First-principles data

Mg2Ni (C2/m), at 20 gigapascals
functional: PBEsol
volume: 14.9 Å³/atom
measured: Mg2Ni (P6222) at ambient pressure: volume 17.17 Å³/atom (diffraction)

GaScO3 (I4/mcm)
functional: MACE-MPA-0 (machine-learned potential)
formation energy: -2.10 eV/atom

PdAu (Imm2)
functional: r²SCAN
energy relative to the P4/nmm order: -28.85 meV/atom

Ti2Nb3VN6 (Cm)
functional: PET-OMat-S (machine-learned potential)
volume: 10.3 Å³/atom

MAX-phase Zr2InN
functional: r²SCAN
volume: 17.5 Å³/atom

TiO2-II (Pbcn), +1.5% biaxial strain in the (100) plane
functional: MACE-MPA-0 (machine-learned potential)
energy relative to the unstrained cell: 4.076 meV/atom
mean in-plane stress, positive in tension: 4.085 GPa

Cu2CdTiTe4 (I-42m), -1% uniaxial deformation along [110]
functional: PBE
lattice constant a: 6.184 Å
lattice constant c: 12.37 Å
density: 5.600 g/cm³
mean distance to the nearest neighbour: 2.645 Å
shortest distance from Cd to its first shell of neighbours: 2.863 Å
longest distance from Cd to its first shell of neighbours: 2.865 Å

TiSiN2O (Cc), (001)-plane biaxial strain: +1.2%
functional: MACE-MPA-0+D3(BJ) (machine-learned potential)
remark: doubtful: it relaxed to a cell whose proportions differ from the given one's by over 8%
volume: 13.6 Å³/atom